First-principles data

At the MACE-MPA-0 (machine-learned potential) level, Cs2K2AuCl3 (P4/mmm, tetragonal) shows a speed of sound (shear waves, polycrystal) of 1.277 km s⁻¹ and a Debye temperature derived from elastic moduli of 124.3 K.

According to PBEsol, LaAgCdSb2 (P3m1, trigonal) (at 1 GPa) has a frequency of the lowest Γ-point optical mode (negative values denote imaginary frequencies) of 43.55 cm-1.

According to WC, WN2 (P-6m2, hexagonal) has an average volume per atom of 9.5 Å³/atom. Experiment gives WN2 (R-3m) a volume of 13.18 Å³/atom (diffraction).

According to RPA@r2SCAN, SrPd2SiAs (I4mm, tetragonal) has an enthalpy of formation of -0.79 eV atom⁻¹.

At the mBEEF level, Hf2SnN (R-3m, rhombohedral) shows an enthalpy of formation of -1.02 eV atom⁻¹.

At the r2SCAN level, LuMg5Pd3Zn3 (Imm2, orthorhombic) shows an electronic density of states near the Fermi level (within about 0.4 eV) of 0.353 states/eV per atom.

At the r2SCAN level, Cu3AlGa2S6 (C2/m, monoclinic) shows an average volume per atom of 19.0 Å³/atom.

At the HSE06 level, Co2HfGa (P4/mmm, tetragonal) (biaxially strained by -3% in the (001) plane) shows an electronic density of states near the Fermi level (within about 0.2 eV) of 0.296 states/eV per atom, an avg. Fermi velocity vF of 5.388 10⁵ m/s, a strain-induced change in total energy of 26.73 meV/atom and a mean in-plane stress (negative in compression) of -11.16 GPa.